First-principles data

When CsScS2 (C2/c) is calculated with DFT-LDA, the calculated electronic band gap is 2.27 eV.

We ran HISS+SOC on MgAl2Te4 (P4/nbm) and found that its calculated electronic band gap is 0.83 eV.

When ZrTiPtS6 (P3m1) is calculated with DFT (PBEsol), the calculated electronic band gap is 0.18 eV.

When Cd3ZnTe4 (P-43m) is calculated with r2SCANh, the calculated electronic band gap is 1.79 eV.

We ran Hartree-Fock on InGaSe2 (I4/mcm) (on the lattice of InGaTe2) and found that its calculated electronic band gap is 5.48 eV.

When Zr2Pd (Fmmm) is calculated with HSE06 hybrid DFT, the calculated electronic band gap is 0.00 eV.

When B2 ScPt (Pm-3m) is calculated with DFT (PBEsol), the calculated electronic band gap is 0.00 eV. In experiments on ScPt (Pm-3m), the band gap is 0 eV (CsCl type, a metal, no gap).

We ran GFN1-xTB (tight binding) on anatase TiO2 (-0.8% strain applied along the [001] axis) and found that its calculated electronic band gap is 1.72 eV. Measurements on unstrained TiO2 (anatase, I41/amd) find a band gap of 3.2 eV.

When wolframite-type MgMoO4 (-1.2% isotropic strain within the (001) plane) is calculated with optB88-vdW, the calculated electronic band gap is 2.53 eV. Experiment gives unstrained MgMoO4 (C2/m) a band gap of 4.97 eV (single crystal, optical absorption edge).

We ran HSE06 hybrid DFT on ZrNi2Zn3 (P6/mmm) and found that its calculated electronic band gap is 0.00 eV.

When AlPt (P4/mmm) is calculated with HSEsol, the calculated electronic band gap is 0.00 eV. In experiments on AlPt (P213), the band gap is 0 eV (a metal, no gap).

When Cs2RbTlPd2S4 (Cm) (shear strain of +2.25% between the [001] and [010] directions) is calculated with DD-RSH-CAM, the calculated electronic band gap is 2.71 eV.

We ran HSE06 hybrid DFT on Sc4TiO8 (C2/m) and found that its calculated electronic band gap is 4.42 eV.

When Ti2RuNiAl2 (P-6m2) is calculated with DFT-LDA, the calculated electronic band gap is 0.00 eV.

We ran LDA+SOC on CaYPS (R3m) and found that its calculated electronic band gap is 0.43 eV.

When Cs2TeCl4IBr (I4mm) is calculated with DFT (PBEsol), the calculated electronic band gap is 1.89 eV.